Task: estimate the Boltzmann equation in PET-MAD, on a structure that the potential relaxed and DFT didn't result for ZnV2O6 [C2/c, no. 15] (temperature: 300).
Answer: isotropic average of the lattice thermal conductivity κ_l at room temperature from MLP-based BTE calculations 2.10 W m⁻¹ K⁻¹, largest principal value of the lattice thermal conductivity tensor at room temperature (machine learning interatomic potential, phonon BTE) 2.95 W m⁻¹ K⁻¹, smallest eigenvalue of κ_lat (ML potential, phonon BTE, T = 300 K) 1.40 W m⁻¹ K⁻¹, κ_L,max/κ_L,min at room temperature (MLIP, BTE) 2.11, mean lattice contribution to the thermal conductivity at room temperature with all elements monoisotopic (Boltzmann equation, machine-learnt potential) 2.10 W m⁻¹ K⁻¹ and MLIP-predicted mean relative line width of the phonon modes at room temperature from the Peierls-Boltzmann equation 5.82 %

Q: What does Boltzmann equation in PET-MAD, on a structure that the potential relaxed and DFT didn't give for ZnAl10O16 [R3m, no. 160] (temperature: 300)?
A: The isotropic average of the lattice thermal conductivity κ_l at room temperature from MLP-based BTE calculations is 18.87 W m⁻¹ K⁻¹, the largest principal value of the lattice thermal conductivity tensor at room temperature (machine learning interatomic potential, phonon BTE) is 20.65 W m⁻¹ K⁻¹, the smallest eigenvalue of κ_lat (ML potential, phonon BTE, T = 300 K) is 15.31 W m⁻¹ K⁻¹, the κ_L,max/κ_L,min at room temperature (MLIP, BTE) is 1.35, the mean lattice contribution to the thermal conductivity at room temperature with all elements monoisotopic (Boltzmann equation, machine-learnt potential) is 19.34 W m⁻¹ K⁻¹ and the MLIP-predicted mean relative line width of the phonon modes at room temperature from the Peierls-Boltzmann equation is 0.83 %.

Q: What does Boltzmann equation in PET-MAD, on a structure that the potential relaxed and DFT didn't give for CaB2C2 [I4/mcm, no. 140] (temperature: 300)?
A: The isotropic average of the lattice thermal conductivity κ_l at room temperature from MLP-based BTE calculations is 29.75 W m⁻¹ K⁻¹, the largest principal value of the lattice thermal conductivity tensor at room temperature (machine learning interatomic potential, phonon BTE) is 37.24 W m⁻¹ K⁻¹, the smallest eigenvalue of κ_lat (ML potential, phonon BTE, T = 300 K) is 14.77 W m⁻¹ K⁻¹, the κ_L,max/κ_L,min at room temperature (MLIP, BTE) is 2.52, the mean lattice contribution to the thermal conductivity at room temperature with all elements monoisotopic (Boltzmann equation, machine-learnt potential) is 33.59 W m⁻¹ K⁻¹ and the MLIP-predicted mean relative line width of the phonon modes at room temperature from the Peierls-Boltzmann equation is 0.62 %.

Q: What does Boltzmann equation in PET-MAD, on a structure that the potential relaxed and DFT didn't give for AgZn2GaSe4 [I-42m, no. 121] (temperature: 300)?
A: The isotropic average of the lattice thermal conductivity κ_l at room temperature from MLP-based BTE calculations is 3.07 W m⁻¹ K⁻¹, the largest principal value of the lattice thermal conductivity tensor at room temperature (machine learning interatomic potential, phonon BTE) is 3.19 W m⁻¹ K⁻¹, the smallest eigenvalue of κ_lat (ML potential, phonon BTE, T = 300 K) is 2.82 W m⁻¹ K⁻¹, the κ_L,max/κ_L,min at room temperature (MLIP, BTE) is 1.13, the mean lattice contribution to the thermal conductivity at room temperature with all elements monoisotopic (Boltzmann equation, machine-learnt potential) is 3.10 W m⁻¹ K⁻¹ and the MLIP-predicted mean relative line width of the phonon modes at room temperature from the Peierls-Boltzmann equation is 2.19 %.

Task: estimate the Boltzmann equation in PET-MAD, on a structure that the potential relaxed and DFT didn't result for Ag2InGaO4 [C2/m, no. 12] (temperature: 300).
Answer: isotropic average of the lattice thermal conductivity κ_l at room temperature from MLP-based BTE calculations 13.20 W m⁻¹ K⁻¹, largest principal value of the lattice thermal conductivity tensor at room temperature (machine learning interatomic potential, phonon BTE) 20.38 W m⁻¹ K⁻¹, smallest eigenvalue of κ_lat (ML potential, phonon BTE, T = 300 K) 9.42 W m⁻¹ K⁻¹, κ_L,max/κ_L,min at room temperature (MLIP, BTE) 2.16, mean lattice contribution to the thermal conductivity at room temperature with all elements monoisotopic (Boltzmann equation, machine-learnt potential) 13.29 W m⁻¹ K⁻¹ and MLIP-predicted mean relative line width of the phonon modes at room temperature from the Peierls-Boltzmann equation 2.60 %

Q: What does Boltzmann equation in PET-MAD, on a structure that the potential relaxed and DFT didn't give for CdGa2Te4 [I-4, no. 82] (temperature: 300)?
A: The isotropic average of the lattice thermal conductivity κ_l at room temperature from MLP-based BTE calculations is 3.65 W m⁻¹ K⁻¹, the largest principal value of the lattice thermal conductivity tensor at room temperature (machine learning interatomic potential, phonon BTE) is 4.13 W m⁻¹ K⁻¹, the smallest eigenvalue of κ_lat (ML potential, phonon BTE, T = 300 K) is 3.41 W m⁻¹ K⁻¹, the κ_L,max/κ_L,min at room temperature (MLIP, BTE) is 1.21, the mean lattice contribution to the thermal conductivity at room temperature with all elements monoisotopic (Boltzmann equation, machine-learnt potential) is 3.71 W m⁻¹ K⁻¹ and the MLIP-predicted mean relative line width of the phonon modes at room temperature from the Peierls-Boltzmann equation is 0.98 %.

Q: What does Boltzmann equation in PET-MAD, on a structure that the potential relaxed and DFT didn't give for LiGe3SbTe5 [Cm, no. 8] (temperature: 300)?
A: The isotropic average of the lattice thermal conductivity κ_l at room temperature from MLP-based BTE calculations is 0.87 W m⁻¹ K⁻¹, the largest principal value of the lattice thermal conductivity tensor at room temperature (machine learning interatomic potential, phonon BTE) is 1.23 W m⁻¹ K⁻¹, the smallest eigenvalue of κ_lat (ML potential, phonon BTE, T = 300 K) is 0.574 W m⁻¹ K⁻¹, the κ_L,max/κ_L,min at room temperature (MLIP, BTE) is 2.14, the mean lattice contribution to the thermal conductivity at room temperature with all elements monoisotopic (Boltzmann equation, machine-learnt potential) is 0.88 W m⁻¹ K⁻¹ and the MLIP-predicted mean relative line width of the phonon modes at room temperature from the Peierls-Boltzmann equation is 4.68 %.

Q: What does Boltzmann equation in PET-MAD, on a structure that the potential relaxed and DFT didn't give for BeHgSi2As4 [I-4, no. 82] (temperature: 300)?
A: The isotropic average of the lattice thermal conductivity κ_l at room temperature from MLP-based BTE calculations is 11.41 W m⁻¹ K⁻¹, the largest principal value of the lattice thermal conductivity tensor at room temperature (machine learning interatomic potential, phonon BTE) is 12.05 W m⁻¹ K⁻¹, the smallest eigenvalue of κ_lat (ML potential, phonon BTE, T = 300 K) is 10.14 W m⁻¹ K⁻¹, the κ_L,max/κ_L,min at room temperature (MLIP, BTE) is 1.19, the mean lattice contribution to the thermal conductivity at room temperature with all elements monoisotopic (Boltzmann equation, machine-learnt potential) is 11.49 W m⁻¹ K⁻¹ and the MLIP-predicted mean relative line width of the phonon modes at room temperature from the Peierls-Boltzmann equation is 0.60 %.

Task: estimate the Boltzmann equation in PET-MAD, on a structure that the potential relaxed and DFT didn't result for ZnGa2Se4 [I-4, no. 82] (temperature: 300).
Answer: isotropic average of the lattice thermal conductivity κ_l at room temperature from MLP-based BTE calculations 8.48 W m⁻¹ K⁻¹, largest principal value of the lattice thermal conductivity tensor at room temperature (machine learning interatomic potential, phonon BTE) 9.99 W m⁻¹ K⁻¹, smallest eigenvalue of κ_lat (ML potential, phonon BTE, T = 300 K) 7.72 W m⁻¹ K⁻¹, κ_L,max/κ_L,min at room temperature (MLIP, BTE) 1.29, mean lattice contribution to the thermal conductivity at room temperature with all elements monoisotopic (Boltzmann equation, machine-learnt potential) 8.75 W m⁻¹ K⁻¹ and MLIP-predicted mean relative line width of the phonon modes at room temperature from the Peierls-Boltzmann equation 0.74 %

Q: What does Boltzmann equation in PET-MAD, on a structure that the potential relaxed and DFT didn't give for ZnGa2Te4 [I-4, no. 82] (temperature: 300)?
A: The isotropic average of the lattice thermal conductivity κ_l at room temperature from MLP-based BTE calculations is 6.13 W m⁻¹ K⁻¹, the largest principal value of the lattice thermal conductivity tensor at room temperature (machine learning interatomic potential, phonon BTE) is 6.79 W m⁻¹ K⁻¹, the smallest eigenvalue of κ_lat (ML potential, phonon BTE, T = 300 K) is 5.80 W m⁻¹ K⁻¹, the κ_L,max/κ_L,min at room temperature (MLIP, BTE) is 1.17, the mean lattice contribution to the thermal conductivity at room temperature with all elements monoisotopic (Boltzmann equation, machine-learnt potential) is 6.31 W m⁻¹ K⁻¹ and the MLIP-predicted mean relative line width of the phonon modes at room temperature from the Peierls-Boltzmann equation is 0.70 %.

Task: estimate the Boltzmann equation in PET-MAD, on a structure that the potential relaxed and DFT didn't result for CdSnF6 [R-3, no. 148] (temperature: 300).
Answer: isotropic average of the lattice thermal conductivity κ_l at room temperature from MLP-based BTE calculations 2.41 W m⁻¹ K⁻¹, largest principal value of the lattice thermal conductivity tensor at room temperature (machine learning interatomic potential, phonon BTE) 2.98 W m⁻¹ K⁻¹, smallest eigenvalue of κ_lat (ML potential, phonon BTE, T = 300 K) 2.12 W m⁻¹ K⁻¹, κ_L,max/κ_L,min at room temperature (MLIP, BTE) 1.41, mean lattice contribution to the thermal conductivity at room temperature with all elements monoisotopic (Boltzmann equation, machine-learnt potential) 2.41 W m⁻¹ K⁻¹ and MLIP-predicted mean relative line width of the phonon modes at room temperature from the Peierls-Boltzmann equation 5.18 %

Task: estimate the Boltzmann equation in PET-MAD, on a structure that the potential relaxed and DFT didn't result for CaMg2Al2N4 [Cm, no. 8] (temperature: 300, grain: 20).
Answer: isotropic average of the lattice thermal conductivity κ_l at room temperature from MLP-based BTE calculations 11.56 W m⁻¹ K⁻¹, largest principal value of the lattice thermal conductivity tensor at room temperature (machine learning interatomic potential, phonon BTE) 16.50 W m⁻¹ K⁻¹, smallest eigenvalue of κ_lat (ML potential, phonon BTE, T = 300 K) 8.28 W m⁻¹ K⁻¹, κ_L,max/κ_L,min at room temperature (MLIP, BTE) 1.99, mean lattice contribution to the thermal conductivity at room temperature with all elements monoisotopic (Boltzmann equation, machine-learnt potential) 11.79 W m⁻¹ K⁻¹ and MLIP-predicted mean relative line width of the phonon modes at room temperature from the Peierls-Boltzmann equation 1.13 %

Task: estimate the Boltzmann equation in PET-MAD, on a structure that the potential relaxed and DFT didn't result for MgSb2Te4 [R-3m, no. 166] (temperature: 300, grain: 20).
Answer: isotropic average of the lattice thermal conductivity κ_l at room temperature from MLP-based BTE calculations 1.29 W m⁻¹ K⁻¹, largest principal value of the lattice thermal conductivity tensor at room temperature (machine learning interatomic potential, phonon BTE) 1.68 W m⁻¹ K⁻¹, smallest eigenvalue of κ_lat (ML potential, phonon BTE, T = 300 K) 0.52 W m⁻¹ K⁻¹, κ_L,max/κ_L,min at room temperature (MLIP, BTE) 3.20, mean lattice contribution to the thermal conductivity at room temperature with all elements monoisotopic (Boltzmann equation, machine-learnt potential) 1.30 W m⁻¹ K⁻¹ and MLIP-predicted mean relative line width of the phonon modes at room temperature from the Peierls-Boltzmann equation 5.18 %

Task: estimate the Boltzmann equation in PET-MAD, on a structure that the potential relaxed and DFT didn't result for zinc-blende MgSe [F-43m, no. 216] (temperature: 300).
Answer: isotropic average of the lattice thermal conductivity κ_l at room temperature from MLP-based BTE calculations 24.65 W m⁻¹ K⁻¹, largest principal value of the lattice thermal conductivity tensor at room temperature (machine learning interatomic potential, phonon BTE) 24.65 W m⁻¹ K⁻¹, smallest eigenvalue of κ_lat (ML potential, phonon BTE, T = 300 K) 24.65 W m⁻¹ K⁻¹, κ_L,max/κ_L,min at room temperature (MLIP, BTE) 1.00, mean lattice contribution to the thermal conductivity at room temperature with all elements monoisotopic (Boltzmann equation, machine-learnt potential) 27.47 W m⁻¹ K⁻¹ and MLIP-predicted mean relative line width of the phonon modes at room temperature from the Peierls-Boltzmann equation 0.67 %

Q: What does Boltzmann equation in PET-MAD, on a structure that the potential relaxed and DFT didn't give for K3SbS3 [P2_13, no. 198] (temperature: 300)?
A: The isotropic average of the lattice thermal conductivity κ_l at room temperature from MLP-based BTE calculations is 0.368 W m⁻¹ K⁻¹, the largest principal value of the lattice thermal conductivity tensor at room temperature (machine learning interatomic potential, phonon BTE) is 0.37 W m⁻¹ K⁻¹, the smallest eigenvalue of κ_lat (ML potential, phonon BTE, T = 300 K) is 0.37 W m⁻¹ K⁻¹, the κ_L,max/κ_L,min at room temperature (MLIP, BTE) is 1.00, the mean lattice contribution to the thermal conductivity at room temperature with all elements monoisotopic (Boltzmann equation, machine-learnt potential) is 0.37 W m⁻¹ K⁻¹ and the MLIP-predicted mean relative line width of the phonon modes at room temperature from the Peierls-Boltzmann equation is 7.87 %.

When BeAl2O4 (Pnma) is measured, the thermal conductivity is 0.23 W/(cm K) (alexandrite, 300 K).
Task: estimate the Boltzmann equation in PET-MAD, on a structure that the potential relaxed and DFT didn't result for BeAl2O4 [Pnma, no. 62] (temperature: 300).
Answer: isotropic average of the lattice thermal conductivity κ_l at room temperature from MLP-based BTE calculations 26.36 W m⁻¹ K⁻¹, largest principal value of the lattice thermal conductivity tensor at room temperature (machine learning interatomic potential, phonon BTE) 30.95 W m⁻¹ K⁻¹, smallest eigenvalue of κ_lat (ML potential, phonon BTE, T = 300 K) 19.00 W m⁻¹ K⁻¹, κ_L,max/κ_L,min at room temperature (MLIP, BTE) 1.63, mean lattice contribution to the thermal conductivity at room temperature with all elements monoisotopic (Boltzmann equation, machine-learnt potential) 26.38 W m⁻¹ K⁻¹ and MLIP-predicted mean relative line width of the phonon modes at room temperature from the Peierls-Boltzmann equation 0.66 %

Task: estimate the Boltzmann equation in PET-MAD, on a structure that the potential relaxed and DFT didn't result for CuIn3Sb2Te2 [P-4m2, no. 115] (temperature: 300).
Answer: isotropic average of the lattice thermal conductivity κ_l at room temperature from MLP-based BTE calculations 8.27 W m⁻¹ K⁻¹, largest principal value of the lattice thermal conductivity tensor at room temperature (machine learning interatomic potential, phonon BTE) 8.77 W m⁻¹ K⁻¹, smallest eigenvalue of κ_lat (ML potential, phonon BTE, T = 300 K) 7.29 W m⁻¹ K⁻¹, κ_L,max/κ_L,min at room temperature (MLIP, BTE) 1.20, mean lattice contribution to the thermal conductivity at room temperature with all elements monoisotopic (Boltzmann equation, machine-learnt potential) 8.35 W m⁻¹ K⁻¹ and MLIP-predicted mean relative line width of the phonon modes at room temperature from the Peierls-Boltzmann equation 1.18 %

Q: What does Boltzmann equation in PET-MAD, on a structure that the potential relaxed and DFT didn't give for AgZnGaS3 [Cm, no. 8] (temperature: 300)?
A: The isotropic average of the lattice thermal conductivity κ_l at room temperature from MLP-based BTE calculations is 2.37 W m⁻¹ K⁻¹, the largest principal value of the lattice thermal conductivity tensor at room temperature (machine learning interatomic potential, phonon BTE) is 2.63 W m⁻¹ K⁻¹, the smallest eigenvalue of κ_lat (ML potential, phonon BTE, T = 300 K) is 2.16 W m⁻¹ K⁻¹, the κ_L,max/κ_L,min at room temperature (MLIP, BTE) is 1.22, the mean lattice contribution to the thermal conductivity at room temperature with all elements monoisotopic (Boltzmann equation, machine-learnt potential) is 2.39 W m⁻¹ K⁻¹ and the MLIP-predicted mean relative line width of the phonon modes at room temperature from the Peierls-Boltzmann equation is 3.20 %.

Task: estimate the Boltzmann equation in PET-MAD, on a structure that the potential relaxed and DFT didn't result for MgZn4Te5 [I-4, no. 82] (temperature: 300).
Answer: isotropic average of the lattice thermal conductivity κ_l at room temperature from MLP-based BTE calculations 19.27 W m⁻¹ K⁻¹, largest principal value of the lattice thermal conductivity tensor at room temperature (machine learning interatomic potential, phonon BTE) 19.52 W m⁻¹ K⁻¹, smallest eigenvalue of κ_lat (ML potential, phonon BTE, T = 300 K) 18.78 W m⁻¹ K⁻¹, κ_L,max/κ_L,min at room temperature (MLIP, BTE) 1.04, mean lattice contribution to the thermal conductivity at room temperature with all elements monoisotopic (Boltzmann equation, machine-learnt potential) 19.96 W m⁻¹ K⁻¹ and MLIP-predicted mean relative line width of the phonon modes at room temperature from the Peierls-Boltzmann equation 1.00 %

Task: estimate the Boltzmann equation in PET-MAD, on a structure that the potential relaxed and DFT didn't result for Mg2Sn2As3P [C2, no. 5] (temperature: 300).
Answer: isotropic average of the lattice thermal conductivity κ_l at room temperature from MLP-based BTE calculations 12.66 W m⁻¹ K⁻¹, largest principal value of the lattice thermal conductivity tensor at room temperature (machine learning interatomic potential, phonon BTE) 13.99 W m⁻¹ K⁻¹, smallest eigenvalue of κ_lat (ML potential, phonon BTE, T = 300 K) 11.95 W m⁻¹ K⁻¹, κ_L,max/κ_L,min at room temperature (MLIP, BTE) 1.17, mean lattice contribution to the thermal conductivity at room temperature with all elements monoisotopic (Boltzmann equation, machine-learnt potential) 12.97 W m⁻¹ K⁻¹ and MLIP-predicted mean relative line width of the phonon modes at room temperature from the Peierls-Boltzmann equation 0.80 %

Task: estimate the Boltzmann equation in PET-OMat, on a structure that the potential relaxed and DFT didn't result for Ti6O11 [P-1, no. 2] (temperature: 300).
Answer: isotropic average of the lattice thermal conductivity κ_l at room temperature from MLP-based BTE calculations 2.82 W m⁻¹ K⁻¹, largest principal value of the lattice thermal conductivity tensor at room temperature (machine learning interatomic potential, phonon BTE) 3.35 W m⁻¹ K⁻¹, smallest eigenvalue of κ_lat (ML potential, phonon BTE, T = 300 K) 2.28 W m⁻¹ K⁻¹, κ_L,max/κ_L,min at room temperature (MLIP, BTE) 1.47, mean lattice contribution to the thermal conductivity at room temperature with all elements monoisotopic (Boltzmann equation, machine-learnt potential) 2.82 W m⁻¹ K⁻¹ and MLIP-predicted mean relative line width of the phonon modes at room temperature from the Peierls-Boltzmann equation 4.85 %

Q: What does Boltzmann equation in PET-MAD, on a structure that the potential relaxed and DFT didn't give for MgSiN2 [Pna2_1, no. 33] (temperature: 300)?
A: The isotropic average of the lattice thermal conductivity κ_l at room temperature from MLP-based BTE calculations is 48.55 W m⁻¹ K⁻¹, the largest principal value of the lattice thermal conductivity tensor at room temperature (machine learning interatomic potential, phonon BTE) is 49.79 W m⁻¹ K⁻¹, the smallest eigenvalue of κ_lat (ML potential, phonon BTE, T = 300 K) is 46.38 W m⁻¹ K⁻¹, the κ_L,max/κ_L,min at room temperature (MLIP, BTE) is 1.07, the mean lattice contribution to the thermal conductivity at room temperature with all elements monoisotopic (Boltzmann equation, machine-learnt potential) is 50.61 W m⁻¹ K⁻¹ and the MLIP-predicted mean relative line width of the phonon modes at room temperature from the Peierls-Boltzmann equation is 0.47 %.

Q: What does Boltzmann equation in PET-MAD, on a structure that the potential relaxed and DFT didn't give for AgZnInSe3 [Cm] (temperature: 300)?
A: The isotropic average of the lattice thermal conductivity κ_l at room temperature from MLP-based BTE calculations is 1.71 W m⁻¹ K⁻¹, the largest principal value of the lattice thermal conductivity tensor at room temperature (machine learning interatomic potential, phonon BTE) is 1.84 W m⁻¹ K⁻¹, the smallest eigenvalue of κ_lat (ML potential, phonon BTE, T = 300 K) is 1.59 W m⁻¹ K⁻¹, the κ_L,max/κ_L,min at room temperature (MLIP, BTE) is 1.16, the mean lattice contribution to the thermal conductivity at room temperature with all elements monoisotopic (Boltzmann equation, machine-learnt potential) is 1.72 W m⁻¹ K⁻¹ and the MLIP-predicted mean relative line width of the phonon modes at room temperature from the Peierls-Boltzmann equation is 4.35 %.

Task: estimate the Boltzmann equation in PET-MAD, on a structure that the potential relaxed and DFT didn't result for Cs2ZnSnTe4 [I-42m, no. 121] (temperature: 300, grain: 20).
Answer: isotropic average of the lattice thermal conductivity κ_l at room temperature from MLP-based BTE calculations 1.00 W m⁻¹ K⁻¹, largest principal value of the lattice thermal conductivity tensor at room temperature (machine learning interatomic potential, phonon BTE) 1.74 W m⁻¹ K⁻¹, smallest eigenvalue of κ_lat (ML potential, phonon BTE, T = 300 K) 0.63 W m⁻¹ K⁻¹, κ_L,max/κ_L,min at room temperature (MLIP, BTE) 2.78, mean lattice contribution to the thermal conductivity at room temperature with all elements monoisotopic (Boltzmann equation, machine-learnt potential) 1.01 W m⁻¹ K⁻¹ and MLIP-predicted mean relative line width of the phonon modes at room temperature from the Peierls-Boltzmann equation 2.60 %

Task: estimate the Boltzmann equation in PET-MAD, on a structure that the potential relaxed and DFT didn't result for NbO(AsO4) [P4/n] (temperature: 300).
Answer: isotropic average of the lattice thermal conductivity κ_l at room temperature from MLP-based BTE calculations 9.52 W m⁻¹ K⁻¹, largest principal value of the lattice thermal conductivity tensor at room temperature (machine learning interatomic potential, phonon BTE) 10.97 W m⁻¹ K⁻¹, smallest eigenvalue of κ_lat (ML potential, phonon BTE, T = 300 K) 6.61 W m⁻¹ K⁻¹, κ_L,max/κ_L,min at room temperature (MLIP, BTE) 1.66, mean lattice contribution to the thermal conductivity at room temperature with all elements monoisotopic (Boltzmann equation, machine-learnt potential) 9.53 W m⁻¹ K⁻¹ and MLIP-predicted mean relative line width of the phonon modes at room temperature from the Peierls-Boltzmann equation 1.31 %

Experiment gives LiCaAlF6 (P-31c) a thermal conductivity of 5.5 W/(m K) (single crystal).
Q: What does Boltzmann equation in PET-MAD, on a structure that the potential relaxed and DFT didn't give for LiCaAlF6 [P-31c, no. 163] (temperature: 300)?
A: The isotropic average of the lattice thermal conductivity κ_l at room temperature from MLP-based BTE calculations is 4.60 W m⁻¹ K⁻¹, the largest principal value of the lattice thermal conductivity tensor at room temperature (machine learning interatomic potential, phonon BTE) is 4.77 W m⁻¹ K⁻¹, the smallest eigenvalue of κ_lat (ML potential, phonon BTE, T = 300 K) is 4.51 W m⁻¹ K⁻¹, the κ_L,max/κ_L,min at room temperature (MLIP, BTE) is 1.06, the mean lattice contribution to the thermal conductivity at room temperature with all elements monoisotopic (Boltzmann equation, machine-learnt potential) is 4.60 W m⁻¹ K⁻¹ and the MLIP-predicted mean relative line width of the phonon modes at room temperature from the Peierls-Boltzmann equation is 3.51 %.

Q: What does Boltzmann equation in PET-MAD, on a structure that the potential relaxed and DFT didn't give for SrNb4O10 [P1] (temperature: 300)?
A: The isotropic average of the lattice thermal conductivity κ_l at room temperature from MLP-based BTE calculations is 4.07 W m⁻¹ K⁻¹, the largest principal value of the lattice thermal conductivity tensor at room temperature (machine learning interatomic potential, phonon BTE) is 4.66 W m⁻¹ K⁻¹, the smallest eigenvalue of κ_lat (ML potential, phonon BTE, T = 300 K) is 3.08 W m⁻¹ K⁻¹, the κ_L,max/κ_L,min at room temperature (MLIP, BTE) is 1.51, the mean lattice contribution to the thermal conductivity at room temperature with all elements monoisotopic (Boltzmann equation, machine-learnt potential) is 4.07 W m⁻¹ K⁻¹ and the MLIP-predicted mean relative line width of the phonon modes at room temperature from the Peierls-Boltzmann equation is 2.13 %.

Task: estimate the Boltzmann equation in PET-MAD, on a structure that the potential relaxed and DFT didn't result for ZnTiF6 [R-3, no. 148] (temperature: 300).
Answer: isotropic average of the lattice thermal conductivity κ_l at room temperature from MLP-based BTE calculations 3.01 W m⁻¹ K⁻¹, largest principal value of the lattice thermal conductivity tensor at room temperature (machine learning interatomic potential, phonon BTE) 3.64 W m⁻¹ K⁻¹, smallest eigenvalue of κ_lat (ML potential, phonon BTE, T = 300 K) 2.69 W m⁻¹ K⁻¹, κ_L,max/κ_L,min at room temperature (MLIP, BTE) 1.36, mean lattice contribution to the thermal conductivity at room temperature with all elements monoisotopic (Boltzmann equation, machine-learnt potential) 3.01 W m⁻¹ K⁻¹ and MLIP-predicted mean relative line width of the phonon modes at room temperature from the Peierls-Boltzmann equation 4.85 %

Task: estimate the Boltzmann equation in PET-MAD, on a structure that the potential relaxed and DFT didn't result for Ga4Se3S [P2_1/m, no. 11] (temperature: 300).
Answer: isotropic average of the lattice thermal conductivity κ_l at room temperature from MLP-based BTE calculations 16.83 W m⁻¹ K⁻¹, largest principal value of the lattice thermal conductivity tensor at room temperature (machine learning interatomic potential, phonon BTE) 25.38 W m⁻¹ K⁻¹, smallest eigenvalue of κ_lat (ML potential, phonon BTE, T = 300 K) 1.54 W m⁻¹ K⁻¹, κ_L,max/κ_L,min at room temperature (MLIP, BTE) 16.53, mean lattice contribution to the thermal conductivity at room temperature with all elements monoisotopic (Boltzmann equation, machine-learnt potential) 17.54 W m⁻¹ K⁻¹ and MLIP-predicted mean relative line width of the phonon modes at room temperature from the Peierls-Boltzmann equation 0.60 %

Q: What does Boltzmann equation in PET-MAD, on a structure that the potential relaxed and DFT didn't give for InSiS3 [P-31m] (temperature: 300)?
A: The isotropic average of the lattice thermal conductivity κ_l at room temperature from MLP-based BTE calculations is 5.07 W m⁻¹ K⁻¹, the largest principal value of the lattice thermal conductivity tensor at room temperature (machine learning interatomic potential, phonon BTE) is 6.74 W m⁻¹ K⁻¹, the smallest eigenvalue of κ_lat (ML potential, phonon BTE, T = 300 K) is 1.74 W m⁻¹ K⁻¹, the κ_L,max/κ_L,min at room temperature (MLIP, BTE) is 3.88, the mean lattice contribution to the thermal conductivity at room temperature with all elements monoisotopic (Boltzmann equation, machine-learnt potential) is 5.10 W m⁻¹ K⁻¹ and the MLIP-predicted mean relative line width of the phonon modes at room temperature from the Peierls-Boltzmann equation is 2.01 %.

Q: What does Boltzmann equation in PET-MAD, on a structure that the potential relaxed and DFT didn't give for IrSb2 [P2_1/c, no. 14] (temperature: 300)?
A: The isotropic average of the lattice thermal conductivity κ_l at room temperature from MLP-based BTE calculations is 14.26 W m⁻¹ K⁻¹, the largest principal value of the lattice thermal conductivity tensor at room temperature (machine learning interatomic potential, phonon BTE) is 16.23 W m⁻¹ K⁻¹, the smallest eigenvalue of κ_lat (ML potential, phonon BTE, T = 300 K) is 10.34 W m⁻¹ K⁻¹, the κ_L,max/κ_L,min at room temperature (MLIP, BTE) is 1.57, the mean lattice contribution to the thermal conductivity at room temperature with all elements monoisotopic (Boltzmann equation, machine-learnt potential) is 14.41 W m⁻¹ K⁻¹ and the MLIP-predicted mean relative line width of the phonon modes at room temperature from the Peierls-Boltzmann equation is 0.31 %.

In the lab, ZnGa2O4 (Fd-3m) shows a thermal conductivity of 19.46 W/(m K) (polycrystal, 295 K).
Task: estimate the Boltzmann equation in PET-OMat, on a structure that the potential relaxed and DFT didn't result for ZnGa2O4 [Fd-3m, no. 227] (temperature: 300).
Answer: isotropic average of the lattice thermal conductivity κ_l at room temperature from MLP-based BTE calculations 18.43 W m⁻¹ K⁻¹, largest principal value of the lattice thermal conductivity tensor at room temperature (machine learning interatomic potential, phonon BTE) 18.43 W m⁻¹ K⁻¹, smallest eigenvalue of κ_lat (ML potential, phonon BTE, T = 300 K) 18.43 W m⁻¹ K⁻¹, κ_L,max/κ_L,min at room temperature (MLIP, BTE) 1.00, mean lattice contribution to the thermal conductivity at room temperature with all elements monoisotopic (Boltzmann equation, machine-learnt potential) 18.70 W m⁻¹ K⁻¹ and MLIP-predicted mean relative line width of the phonon modes at room temperature from the Peierls-Boltzmann equation 1.74 %